{"formula": "A15 trivanadium silicide", "xc": "optB88-vdW", "volume [Å³ per atom]": 12.9, "measured": "volume = 13.24 Å³/atom (diffraction)"}
{"formula": "EuIG (europium iron garnet)", "xc": "PBE+U", "magnetic moment [μB/atom]": 0.65, "measured": "saturation moment per atom = 0.139 μB (garnet, 0 K)"}
{"formula": "Heusler Pd₂HfGa", "xc": "r2SCAN+rVV10", "length of lattice vector a [Å]": 6.352}
{"formula": "Cu2MgSiS4", "sg": "Pmn21", "xc": "r2SCAN+rVV10", "cohesion energy [eV per atom]": 4.25}
{"formula": "lutetium mononitride (LuN)", "sg": "Fm3̄m, cubic", "xc": "r2SCAN+D4", "volume [Å³ per atom]": 13.2, "measured": "volume = 13.53 Å³/atom (diffraction)"}
{"formula": "Sr₂CuO₂Br₂", "sg": "I4/mmm, tetragonal", "xc": "r2SCAN+rVV10", "volume [Å³ per atom]": 19.4, "measured": "volume = 19.50 Å³/atom (diffraction)"}
{"formula": "perovskite gadolinium scandate", "xc": "B3LYP", "theoretical smallest direct band-gap energy Eg,dir [eV]": 6.34}
{"formula": "Tl2TeBr6", "sg": "P4/mnc", "xc": "vdW-DF2", "theoretical smallest direct band-gap energy Eg,dir [eV]": 2.07, "measured": "optical gap = 2.06 eV (optical)"}
{"formula": "intermetallic Zr₂Co", "sg": "I4/mcm, tetragonal", "xc": "vdW-DF2", "length of lattice vector a [Å]": 6.430, "c [Å]": 5.674, "measured": "a = 6.367, c = 5.513 Å (CuAl2 type)"}
{"formula": "intermetallic MnGa₄", "sg": "Im3̄m, cubic", "xc": "rVV10", "volume [Å³ per atom]": 18.0}
{"formula": "NiAs-type manganese arsenide", "xc": "LAK", "magnetic moment [μB/atom]": 1.95, "measured": "saturation moment per atom = 1.7 μB (NiAs type, extrapolated to 0 K, magnetization)"}
{"formula": "antifluorite magnesium stannide", "xc": "B3LYP", "C33 [GPa]": 83.5, "C44 [GPa]": 35.9, "C66 [GPa]": 35.9, "measured": "C44 = 36.6 GPa (sound velocities)"}
{"formula": "intermetallic GdAg₂", "sg": "I4/mmm, tetragonal", "xc": "r2SCAN+D3", "length of lattice vector a [Å]": 3.710, "c [Å]": 9.254, "measured": "a = 3.728, c = 9.296 Å (MoSi2 type, X-ray diffraction)"}
{"formula": "rock-salt strontium telluride", "case": "on the r2SCAN+rVV10 structure", "xc": "LAK", "theoretical smallest direct band-gap energy Eg,dir [eV]": 2.96, "measured": "smallest direct gap = 3.6 eV (optical spectroscopy)"}
{"formula": "tetragonal cesium superoxide", "sg": "I4/mmm, tetragonal", "xc": "r2SCAN0", "volume [Å³ per atom]": 23.5, "measured": "volume = 24.55 Å³/atom (diffraction)"}
{"formula": "jalpaite Ag₃CuS₂", "case": "on the r2SCAN structure", "xc": "HISS", "theoretical energy band gap [eV]": 1.38, "measured": "band gap = 1.05 eV (jalpaite, 298 K, direct)"}